DFT results

WMoSeTe3 (P3m1), +0.75% shear strain between [11-20] and [1-100]
functional: rev-vdW-DF2
calculated band gap: 0.63 eV

ordered Sn0.25Si0.25Ge0.5 (P-4m2)
functional: LDA (VWN)
calculated band gap: 0.00 eV

ordered Ru2As0.5P0.5 (P4mm)
functional: WC
density of states within about 0.2 eV of the Fermi level: 1.123 states/eV per atom

Cu (Fm-3m), at 16 GPa
functional: r2SCAN+D3(BJ)
volume: 10.5 Å³ per atom
experimental value: Cu (Fm-3m) at ambient pressure: volume = 11.83 Å³/atom (diffraction)

InGa3Al2N6 (P-4m2), -2.25% biaxial strain in the (110) plane
functional: PET-OMat-S (machine-learned potential)
remark: without LO-TO splitting
top optical phonon: 764 cm⁻¹

NaCrMn3O8 (P-1)
functional: HSE06
net moment: 0.00 μB per atom

NbSi3C2Ge2 (P3m1)
functional: MACE-MPA-0 (machine-learned potential)
volume: 14.5 Å³ per atom

ordered Ti3Ga0.5Al0.5C (P4/mmm), on the lattice of Sc6GaAlC2
functional: PBE
calculated band gap: 0.00 eV

HfZrCN (P3m1), +1.2% uniaxial strain along [1-100]
functional: optB88-vdW
volume: 12.4 Å³ per atom

Li2TaNbO6 (C2), +0.5% uniaxial strain along [010]
functional: SevenNet-l3i5+D3(BJ) (machine-learned potential)
volume: 11.9 Å³ per atom

RuIrSi4 (R-3m)
functional: SCAN
remark: doubtful: it includes the strain energy of another functional's geometry
energy of formation: -0.43 eV per atom

magnesite (MgCO3) (R-3c), -1.5% biaxial strain in the (11-20) plane
functional: MACE-MPA-0 (machine-learned potential)
volume: 9.5 Å³ per atom
experimental value: unstrained MgCO3 (R-3c): volume = 9.31 Å³/atom (297 K, diffraction)

K6NbPSe8 (R3)
functional: PBE
mean electron mass: 0.52 electron masses

CdSnO2 (P4mm)
functional: rVV10
lattice constant a: 4.030 Å
lattice constant c: 4.417 Å
density: 6.091 g/cm³
mean distance to the nearest neighbour: 2.245 Å

YLuCl6 (C2)
functional: rev-vdW-DF2
remark: doubtful: the pseudopotential, basis or grid may have caused an error
lowest optical phonon at the zone centre (negative if imaginary): -30.51 cm⁻¹

ordered GaTe0.5Se0.5 (P-6m2), -1% biaxial strain in the (0001) plane
functional: PBE+D3(BJ)
calculated band gap: 0.39 eV
experimental value: GaTe0.5Se0.5 (alloy, monoclinic, C2/m): band gap = 1.8 eV (nanostructure, photoluminescence)